DFT results

1. Ge3As4 (I-43d), (001) plane strained biaxially by +0.8%: PBEsol atomic volume 22 Å3/atom
2. Ga3Se2S (Cm): PBE+D3(BJ) atomic volume 23 Å3/atom
3. In7Nb (Im-3m): MACE-MPA-0 (machine-learned potential) atomic volume 24 Å3/atom
4. fcc Ir: PBEsol atomic volume 14 Å3/atom [experiment: volume = 14.15 Å³/atom (diffraction)]
5. CdPbS2 (R-3m): LDA atomic volume 22 Å3/atom
6. CdHgSTe (R3m), +3% biaxial strain in the (0001) plane: PBE atomic volume 33 Å3/atom
7. BiIn (F-43m): PET-OMat-S (machine-learned potential) atomic volume 40 Å3/atom [experiment: BiIn (P4/nmm): volume = 29.88 Å³/atom (diffraction)]
8. Cr2Te3 (R-3): PBE atomic volume 25 Å3/atom [experiment: Cr2Te3 (P-31c): volume = 24.27 Å³/atom (diffraction)]
9. Au2EuKAs2 (P-3m1): PET-OMat-S (machine-learned potential) atomic volume 26 Å3/atom
10. YSi2TaO8 (I-4m2): PBEsol atomic volume 11 Å3/atom
11. Fe2Co3Ni3 (Fmmm): PBEsol atomic volume 11 Å3/atom
12. diamond-cubic Ge: PBEsol atomic volume 23 Å3/atom [experiment: volume = 22.63 Å³/atom (298 K, diffraction)]
13. BiSbSe2Te (R3m): PET-OMAD-S+D3(BJ) (machine-learned potential) atomic volume 27 Å3/atom
14. TaZnSb2 (R3m): PET-OMAD-S (machine-learned potential) atomic volume 29 Å3/atom
15. TaO2F (P4/mmm): PBEsol atomic volume 15 Å3/atom
16. SnZr2GeO8 (Pmm2): PBEsol atomic volume 11 Å3/atom